First-principles data

1T-SnSe2 [P-3m1, trigonal], two-dimensional (2D) nanosheet, thickness 1 layer | PBEsol+D3 | computed direct band gap 1.154 eV; vs experiment: bulk SnSe2 (CdI2 type, P-3m1): smallest direct gap = 1.97 eV (single crystal, 77 K, allowed direct transitions, optical absorption edge)
beta-GaS [P63/mmc], sheet, 3 layers | PBE+D3(BJ) | ionization energy 5.85 eV; vs experiment: GaS (P63/mmc): ionisation energy = 6.5 eV (ultraviolet photoemission in ultrahigh vacuum)
HfTiC2 [P4/mmm, tetragonal], substitutional F on the C site (F_C) (next to 2 Hf and 4 Ti), 1-in-16 replacement | PBEsol | energy of substitution -3.65 eV
ScBS3 [R-3c, rhombohedral] | PBE | formation energy -1.07 eV/atom
In5AlN2Sb4 [Pm, monoclinic] | PBE+D3 | density of electronic states g(E) within roughly 0.4 eV on either side of the Fermi level 0.189 states/eV per atom
BiSbSeTe2 [Cm, monoclinic], neutral Te monovacancy (V_Te) (site 2 of 4), periodic cell with 30 atoms | HSE06@PBE | computed width of the largest electronic gap close to EF 0.507 eV | computed gap between the highest occupied and lowest unoccupied levels 0.507 eV
Ti2VCN2(11-20) surface [P3m1, trigonal], 5.9 Å thick film | r2SCAN | computed bandgap 0.00 eV
TiCl4 [P2/c, monoclinic] | PBE+D3(BJ) | Voigt–Reuss–Hill shear modulus 6.86 GPa | Young's modulus (Voigt–Reuss–Hill average) 17.35 GPa
Al2SeS [Pmn21], (100) surface, 5.6 Å film | PBE | computed bandgap 0.62 eV
Sn2GeSi9 [P31m, trigonal] | PBE | average volume per atom 23.0 A^3/atom
HfZr2Ti3N6 [C2/m, monoclinic] | SevenNet-0 (machine-learned potential) | average volume per atom 10.9 A^3/atom
cadmoselite (CdSe), substitutional Te on the Se site (Te_Se), 1-in-18 replacement | optB88-vdW (remark: doubtful: it includes the strain energy of another functional's geometry) | energy of substitution 0.56 eV